First-principles data

r²SCAN gives Ni6GeSi (P4/mmm) a volume of 11 Å³ per atom.
r²SCAN predicts that Sc2TiNi3 (Immm) has a volume of 15 Å³ per atom.
r²SCAN predicts that LiCuCO3 (Ibca) has a volume of 11 Å³ per atom.
r²SCANh predicts that Ag18ScIn8Al9O36 (P-3m1) has a volume of 13 Å³ per atom.
r²SCAN gives MgZr30Sn18Si5 (R-3m) a volume of 21 Å³ per atom.
r²SCAN+rVV10 predicts that SrPtIn4 (Cmcm) has a volume of 24 Å³ per atom.
HSE06 gives Ga4TiO8 (C2/m) a volume of 11 Å³ per atom.
r²SCAN+rVV10 gives SnSbTe3 (P21/m) a volume of 33 Å³ per atom.
r²SCAN+rVV10 predicts that TiBi4 (P4/mcc) has a volume of 29 Å³ per atom.
r²SCAN predicts that Zn3(BO3)2 (zinc orthoborate) (P-1) has a volume of 11 Å³ per atom. Experimentally, Zn3(BO3)2 (Cc) has a volume of 11.16 Å³/atom (diffraction).
HSE06+D3 predicts that RuGe (P213) has a volume of 14 Å³ per atom.
r²SCAN predicts that BiScO4 (P2/c) has a volume of 13 Å³ per atom.
revTPSS predicts that Ta3W5 (Im-3m) has a volume of 16 Å³ per atom.
r²SCAN predicts that Hf2NbC3 (C2/c) (no spin) has a volume of 12 Å³ per atom.
r²SCAN gives Ag2Cd3 (C2/m) a volume of 19 Å³ per atom.
HSEsol predicts that Mg8Cd23GeSe32 (P-42m) has a volume of 27 Å³ per atom.
r²SCAN predicts that K2PtIn (R3m) has a volume of 42 Å³ per atom.
r²SCANh gives ordered BeCd0.875Zn0.125Sn2P4 (P-4) a volume of 22 Å³ per atom.
r²SCAN predicts that HfTi2Al5 (I4/mmm) has a volume of 16 Å³ per atom.
r²SCAN predicts that HfMn (Fd-3m) has a volume of 18 Å³ per atom.
r²SCAN predicts that Sc2GaAs (Cmcm) has a volume of 20 Å³ per atom.
r²SCAN predicts that tangeite (CaCuVO4(OH)) has a volume of 11 Å³ per atom.
HSE06+D3 gives ordered ZnSiAs1.5P0.5 (C2) a volume of 20 Å³ per atom.
r²SCAN gives BaZnOSe (Cmcm) a volume of 21 Å³ per atom.
r²SCAN predicts that CaCdO2 (Pnma) has a volume of 13 Å³ per atom.
r²SCAN predicts that Zr2TcTl (Fm-3m) has a volume of 20 Å³ per atom.
optB86b-vdW gives Sr2PtAl (R3m) a volume of 33 Å³ per atom.
r²SCAN gives Ba2YFe3O8 (P4/mmm) a volume of 13 Å³ per atom.
r²SCAN predicts that Ga4SnC4 (P63mc) has a volume of 13 Å³ per atom.
HSE06 gives CdZnGe2P4 (I-4) a volume of 21 Å³ per atom.
r²SCAN gives Hf3Rh4 (R-3) a volume of 17 Å³ per atom.
r²SCAN+rVV10 gives CuMg2AlTe4 (I-42m) a volume of 30 Å³ per atom.